{"formula": "N4Nb4OS3", "sg": "P1", "xc": "r2SCAN+D3(BJ)-ATM", "volume [Å³ per atom]": 13.6}
{"formula": "Ag2InY", "sg": "I4/mmm", "expt.": "Ag2InY (Fm-3m): volume 20.66 Å³/atom (diffraction)", "xc": "HISS", "volume [Å³ per atom]": 21.2}
{"formula": "Al5CoY", "sg": "P4/mmm", "case": "+2% strain applied along the [100] axis", "xc": "DFT (r2SCAN)", "volume [Å³ per atom]": 17.3}
{"formula": "LaAl3", "sg": "R-3m", "xc": "DFT (PBEsol)", "volume [Å³ per atom]": 20.7}
{"formula": "Al4BNP4", "sg": "R3m", "xc": "PET-OMat-S (machine-learned potential)", "volume [Å³ per atom]": 16.8}
{"formula": "ordered Ba0.5Ca0.5CuZn", "sg": "P-3m1", "xc": "hybrid DFT (HSE06)", "volume [Å³ per atom]": 24.2}
{"formula": "C4MoSnW2", "sg": "P3m1", "xc": "DFT (PBEsol)", "volume [Å³ per atom]": 13.0}
{"formula": "Fr2CuAgS3O", "sg": "Cm", "xc": "PET-MAD-S 1.6 (machine-learned potential)", "remark": "doubtful: it relaxed to a cell whose proportions differ from the given one's by over 8%", "volume [Å³ per atom]": 33.8}
{"formula": "Cu2FeGeSe4", "sg": "I-42m", "xc": "DFT (r2SCAN)", "volume [Å³ per atom]": 21.6}
{"formula": "BrClLuScTe2", "sg": "Pmm2", "case": "-3% (001) biaxial strain", "xc": "r2SCAN+D3(BJ)", "volume [Å³ per atom]": 29.5}
{"formula": "Sc2CH2", "sg": "P-3m1", "case": "-0.5% (0001) biaxial strain", "xc": "PET-OMat-S (machine-learned potential)", "volume [Å³ per atom]": 10.7}
{"formula": "TaTiW8", "sg": "P-1", "xc": "EAM (force field)", "volume [Å³ per atom]": 16.2}